Calculated properties

With PBE+D3, we obtain for cubic Cu [Fm3̄m] (+3% uniaxial strain along [111], other dimensions held) a basal-plane ρλ of 6.664 10⁻¹⁶ Ω m², a ρ × λ parallel to the c axis of 6.727 10⁻¹⁶ Ω m², an energy difference ΔE with respect to the unstrained lattice of 7.603 meV atom⁻¹ and a uniaxial stress (tension positive) of 7.086 GPa.
Calculations on tetragonal ordered In₀.₅Ga₀.₅P [P4/mmm] with DFT (PBE) yield an electronic DOS in a window of about ±0.2 eV centered on the Fermi energy of 0.578 states/eV per atom.
With r2SCAN meta-GGA, we obtain for VTaSi2 [P-6m2] a Fermi velocity averaged over the Fermi surface of 3.419 10⁵ m/s, a polarization-averaged intraband plasma energy of 3.424 eV, an unscreened plasma energy in the basal plane of 2.816 eV, a free-carrier plasma energy in the c direction of 4.395 eV, a ⟨ρλ⟩ (orientational average) of 17.20 10⁻¹⁶ Ω m² and a basal-plane ρλ of 23.27 10⁻¹⁶ Ω m².
In the lab, unstrained TiC (Fm-3m) shows a resistivity of 60 μΩ cm (298 K). With r2SCAN meta-GGA, we obtain for B1 TiC (+1.6% biaxial strain in the (001) plane, other dimensions held) a resistivity ρ at 300 K of 13.8 μΩ·cm.
In experiments on ZnAl2O4 (Fd-3m) at ambient pressure, the volume is 9.44 Å³/atom (diffraction). Calculations on gahnite (ZnAl₂O₄) (at 6 GPa) with PET-OMat-S (machine-learned potential) yield a mean atomic volume of 9.5 Å³/atom.
Calculations on cubic CaF₂ (at 20 GPa) with GLLB-SC yield an average electron effective mass of 0.62 m_e.
Experiment gives unstrained In (I4/mmm) a plasma energy of 10.9 eV (unrestricted Drude plus two-Lorentz fit). With DFT (PBEsol), we obtain for bct In (+0.5% biaxial strain in the (110) plane) an electronic DOS in a window of about ±0.2 eV centered on the Fermi energy of 0.446 states/eV per atom, a Fermi velocity averaged over the Fermi surface of 15.11 10⁵ m/s, a polarization-averaged intraband plasma energy of 10.65 eV, a ⟨ρλ⟩ (orientational average) of 7.048 10⁻¹⁶ Ω m² and a ⟨σ_∥⟩ (tension positive) of 0.313 GPa.
With PET-OMAD-S (machine-learned potential), we obtain for cubic La-Pb compound LaPb₃ [Pm3̄m] (at 2 GPa) a bulk modulus K of 54 GPa.
With r2SCAN meta-GGA, we obtain for tetragonal K₂PtBr₄ (potassium platinum bromide) [P4/mmm] (+2% biaxial strain in the (001) plane) an average electron effective mass of 0.78 m_e.
With DFT (PBEsol), we obtain for cubic Pd-Rh compound Pd₃Rh [Pm3̄m] a mass per unit volume of 12.24 g/cm3, an average nearest-neighbour interatomic distance of 2.726 Å, a unit cell dimension a of 3.855 Å, a mean Pd–neighbor distance (12 nearest neighbors) of 2.726 Å and a mean Rh–neighbor distance (12 nearest neighbors) of 2.726 Å.
Calculations on tetragonal In₃P₂As [I4̄m2] with DFT (PBEsol) yield a Debye temperature from elastic constants of 273.4 K.
With DFT (PBEsol), we obtain for trigonal HfZrCN [P3m1] an electronic DOS in a window of about ±0.2 eV centered on the Fermi energy of 0.311 states/eV per atom, a Fermi velocity averaged over the Fermi surface of 5.225 10⁵ m/s, a Voigt–Reuss–Hill shear modulus of 154.7 GPa, a polycrystalline Young's modulus (Hill) of 384.5 GPa, an elastic stiffness c11 of 478.1 GPa and an elastic stiffness c12 of 154.8 GPa.